Computed values

Ir4SiGe3 [I4mm, #107] by DFT-PBE => ρ_calc 13.88 g/cc, average distance from each atom to its closest neighbor 2.516 Å, length of lattice vector a 4.787 Å, c-axis length 10.60 Å, average distance from the Ir site to its first coordination shell 2.740 Å
In2GaSb3 [Cc, #9] by DFT-PBE => ρ_calc 5.379 g/cc, average distance from each atom to its closest neighbor 2.750 Å, length of lattice vector a 13.73 Å, b lattice parameter 7.930 Å, c-axis length 8.806 Å, interaxial angle β in the conventional cell 121.2 deg
Mo3Co [Cmmm, #65] by DFT (LDA) => ρ_calc 10.46 g/cc, average distance from each atom to its closest neighbor 2.501 Å, length of lattice vector a 3.252 Å, b lattice parameter 4.138 Å, c-axis length 8.182 Å, average of the 8 shortest interatomic distances from the Mo site 2.650 Å
InAl5As6 [Cm, #8] by DFT-PBE => ρ_calc 3.959 g/cc, average distance from each atom to its closest neighbor 2.491 Å, length of lattice vector a 21.29 Å, b lattice parameter 4.095 Å, c-axis length 6.730 Å, interaxial angle β in the conventional cell 90.03 deg
half-Heusler TiRuSb by DFT-PBEsol => ρ_calc 7.981 g/cc, average distance from each atom to its closest neighbor 2.635 Å, length of lattice vector a 6.085 Å, average of the 8 shortest interatomic distances from the Ru site 2.635 Å
rock-salt strontium monoselenide [Fm-3m, #225], (001) biaxial strain, ε = +2% by DFT-PBEsol => ρ_calc 4.497 g/cc, average distance from each atom to its closest neighbor 3.081 Å, minimum first-shell distance around Sr 3.081 Å, longest Sr bond length in the first coordination shell 3.160 Å, lattice strain Δd/d0 of the (001) planes -0.546 % [experimental value: unstrained SrSe (Fm-3m): density = 4.54 g/cm³]
CsO [F-43m], at 1 GPa by DFT-PBE => ρ_calc 3.666 g/cc, average distance from each atom to its closest neighbor 2.798 Å, shortest interatomic distance involving Cs 2.798 Å [experimental value: CsO (orthorhombic, Immm) at ambient pressure: density = 4.7 g/cm³]
GaVTe4 [P-6m2] by PBE+D3(BJ) (remark: doubtful: the cell's symmetry or starting geometry may have kept it from a lower structure) => ρ_calc 6.975 g/cc, average distance from each atom to its closest neighbor 2.766 Å, length of lattice vector a 3.580 Å, c-axis length 13.54 Å, average of the 6 shortest interatomic distances from the Ga site 2.840 Å
CsCl [F-43m] by DFT-PBEsol => ρ_calc 2.502 g/cc, average distance from each atom to its closest neighbor 3.311 Å, length of lattice vector a 7.645 Å, shortest interatomic distance involving Cs 3.311 Å [experimental value: CsCl (cubic, Pm-3m): density = 3.97 g/cm³]
SiGe [Cm, #8] by DFT-r2SCAN => ρ_calc 3.921 g/cc, average distance from each atom to its closest neighbor 2.378 Å, length of lattice vector a 7.845 Å, b lattice parameter 7.842 Å, c-axis length 6.791 Å, interaxial angle β in the conventional cell 125.3 deg
LuScAl2O6 [R3, #146] by DFT-PBEsol => ρ_calc 6.182 g/cc, average distance from each atom to its closest neighbor 1.926 Å, length of lattice vector a 5.146 Å, c-axis length 13.00 Å, average of the 6 shortest interatomic distances from the Lu site 2.259 Å
zirconium(IV) selenide [P-3m1, #164] by PBE+D3(BJ) => ρ_calc 5.671 g/cc, average distance from each atom to its closest neighbor 2.686 Å, length of lattice vector a 3.737 Å, c-axis length 6.034 Å, average of the 6 shortest interatomic distances from the Zr site 2.686 Å [experimental value: density = 5.47 g/cm³, a = 3.772, c = 6.128 Å (CdI2 type, single crystal)]
W2TeO9 [Cmmm, #65] by DFT-PBE => ρ_calc 5.845 g/cc, average distance from each atom to its closest neighbor 1.913 Å, length of lattice vector a 7.433 Å, b lattice parameter 12.77 Å, c-axis length 3.826 Å, average of the 6 shortest interatomic distances from the Te site 1.925 Å
R8 germanium [R-3, #148] by DFT-PBEsol => ρ_calc 5.882 g/cc, average distance from each atom to its closest neighbor 2.481 Å, length of lattice vector a 9.848 Å, c-axis length 5.859 Å, average of the 4 shortest interatomic distances from the Ge site 2.489 Å [experimental value: Ge (diamond cubic, Fd-3m): density = 5.35 g/cm³ (given as specific gravity)]
titanium(III) oxyfluoride [R-3m, #166] by DFT-PBEsol => ρ_calc 4.653 g/cc, average distance from each atom to its closest neighbor 2.085 Å, length of lattice vector a 3.441 Å, average of the 8 shortest interatomic distances from the Ti site 2.137 Å [experimental value: TiOF (rutile, P42/mnm): density = 4.22 g/cm³ (X-ray density, X-ray cell)]
Pb3Zr2SnO9 [Cm, #8] by DFT-r2SCAN => ρ_calc 8.180 g/cc, average distance from each atom to its closest neighbor 2.116 Å, length of lattice vector a 10.27 Å, b lattice parameter 5.860 Å, c-axis length 7.196 Å, interaxial angle β in the conventional cell 90.60 deg
cesium hexafluorostannate(IV) [P-3m1, #164] by DFT (LDA) => ρ_calc 5.292 g/cc, average distance from each atom to its closest neighbor 2.196 Å, length of lattice vector a 6.144 Å, c-axis length 4.784 Å, average of the 6 shortest interatomic distances from the Sn site 1.977 Å
brownmillerite barium indium oxide by DFT-PBE => ρ_calc 6.077 g/cc, average distance from each atom to its closest neighbor 2.244 Å, length of lattice vector a 16.89 Å, b lattice parameter 6.241 Å, c-axis length 6.060 Å, average of the 7 shortest interatomic distances from the Ba site 2.815 Å [experimental value: a = 16.754, b = 6.105, c = 5.973 Å (diffraction, on the paper's own axes)]
tin(IV) oxide [Fd-3m, #227] by DFT-PBE => ρ_calc 5.395 g/cc, average distance from each atom to its closest neighbor 2.129 Å, length of lattice vector a 9.054 Å, average of the 3 shortest interatomic distances from the O site 2.129 Å [experimental value: SnO2 (P42/mnm): density = 6.95 g/cm³ (298 K)]
ZrVH4 [R-3m, #166] by DFT-PBE => ρ_calc 5.166 g/cc, average distance from each atom to its closest neighbor 1.889 Å, length of lattice vector a 3.192 Å, c-axis length 15.97 Å, average of the 8 shortest interatomic distances from the V site 1.897 Å
tin(II) oxide [Pmn21, #31] by rev-vdW-DF2 => ρ_calc 5.873 g/cc, average distance from each atom to its closest neighbor 2.149 Å, length of lattice vector a 3.365 Å, b lattice parameter 5.863 Å, c-axis length 3.861 Å, shortest interatomic distance involving Sn 2.149 Å [experimental value: SnO (tetragonal, P4/nmm): density = 6.45 g/cm³ (298 K)]
Al2PAs [Pmn21, #31] by DFT-r2SCAN => ρ_calc 3.061 g/cc, average distance from each atom to its closest neighbor 2.392 Å, length of lattice vector a 3.944 Å, b lattice parameter 7.893 Å, c-axis length 5.571 Å, average of the 4 shortest interatomic distances from the Al site 2.415 Å
CaSrF2I2 [R-3m, #166] by DFT-PBEsol => ρ_calc 4.167 g/cc, average distance from each atom to its closest neighbor 2.773 Å, length of lattice vector a 4.094 Å, c-axis length 34.55 Å, average of the 6 shortest interatomic distances from the Ca site 3.042 Å
MoGa4 [Immm] by DFT-PBEsol => ρ_calc 7.293 g/cc, average distance from each atom to its closest neighbor 2.455 Å, b lattice parameter 5.915 Å, c-axis length 7.431 Å, average of the 12 shortest interatomic distances from the Mo site 2.831 Å